Computed values

Experimentally, Cu2ZnGeS4 (Pmn21) has a = 7.509, b = 6.479, c = 6.192 Å (powder, on the paper's own axes). Experimentally, unstrained Cu2ZnGeS4 (orthorhombic, Pmn21) has a density of 4.35 g/cm³. With r²SCAN, we obtain for wurtzite-stannite Cu2ZnGeS4 (-1.6% [010] uniaxial strain) a lattice parameter along the a axis of 7.464 Å, a cell parameter along the b axis of 6.375 Å, a lattice constant c of 6.186 Å, a ρ_calc of 4.438 g/cm³, an avg. NN distance r_NN of 2.259 Å and a shortest Cu nearest-neighbour distance of 2.270 Å.